Calculated properties

compound; space group; theory; V0 (RPA) [Å³ per atom]; experimental value
Na2GeO3; No. 36; the RPA on the volume (on PBEsol's orbitals); 13.89; volume = 13.83 Å³/atom (diffraction)
Cs2TeI4Br2; No. 139; the RPA on the volume (on PBEsol's orbitals); 41.59; -
SrCsSb; No. 129; the RPA on the volume (on PBEsol's orbitals); 46.66; -
ordered MgSe0.2S0.8; No. 166; the RPA on the volume (on PBEsol's orbitals); 17.93; -